DFT results

Crystal & Space group & System & Functional & Remark & Result & measured \\
\hline
aluminum chloride oxide (AlOCl) & Pmmn, orthorhombic & - & DFT (r2SCAN) & - & volume 15.4 Å³/atom & volume = 16.71 Å³/atom (diffraction) \\
Th2ZrRh3Sn3 & Amm2 & - & DFT (PBEsol) & - & energy of formation -0.85 eV/atom & - \\
HfZrReCu & F-43m & (331) surface & r2SCAN+rVV10 & - & surface energy 2.41 J/m2 & - \\
barium hexaselenodiphosphate(IV) (Ba$_{2}$P$_{2}$Se$_{6}$) & P2$_{1}$/c, monoclinic & - & r2SCAN+rVV10 & - & density 4.70 g/cm³; energy above competing phases -72 meV/atom; cohesive energy 3.99 eV/atom & - \\
(0001) surface of osmium strained by +2% and held at 25 °C under a pressure of 100 Pa & - & - & RPBE & - & lowest exchange energy with the second layer 0.00 eV; barrier of OH + H 0.86 eV & - \\
Al–0.23% Ca with a grain size of 45 nm and Σ5(310) grain boundaries & - & - & DFT (PBE) & - & segregation energy -1.51 eV & - \\
Ge: germanium with 1 B and 1 N added, and 3 Ge removed, in charge state −1, structure 814a2f & - & - & DFT (r2SCAN) & - & energy from the start -0.62 eV & - \\
LiPt2Sn & Fm-3m & (111) surface & DFT (PBE) & - & work function 3.55 eV & - \\
tetragonal bismuth(III) oxychloride(001) surface & P4/nmm, tetragonal & - & r2SCAN+D4 & - & ionization energy 7.78 eV & - \\
Y-Pb compound Y$_{3}$Pb & Pm$\bar{3}$m, cubic & (111) surface plane & DFT (PBE) & - & work function 3.44 eV & - \\
sodium ruthenium phosphide NaRu$_{6}$P$_{4}$ & P$\bar{6}$m2, hexagonal & - & DFT (r2SCAN) & - & volume 13.7 Å³/atom & - \\
copper aluminium ditelluride (CuAlTe$_{2}$) & Pmc2$_{1}$, orthorhombic & - & r2SCAN+D4 & - & density 5.31 g/cm³; energy above competing phases 11 meV/atom & CuAlTe2 (chalcopyrite, I-42d): density = 5.5 g/cm³ \\
HO-Si(NH)-O-Si-CH$_{3}$ dimer structure (ε = +1.5%) & - & - & DFT (PBE) & - & ionisation energy 3.86 eV & - \\
Al-doped 4H-SiC (10^18.4 cm⁻³) grown at 1600 °C with an anion share of 0.8 & - & - & r2SCAN & an upper limit & log10 of the compensating charge per cm³ 12 & - \\
Nb2HSe4 & Pmma & - & DFT (r2SCAN) & - & energy of formation -0.93 eV/atom & - \\
cesium silver copper sulfide CsAgCu$_{2}$S$_{2}$ & C2/m, monoclinic & H$_{i}$ defect & r2SCAN+rVV10, against HSE06's band edges & - & defect's donor level, below the conduction-band bottom 1.93 eV; defect's acceptor level, above the valence-band top 1.61 eV; defect's deepest level, from the nearer band edge 1.05 eV & - \\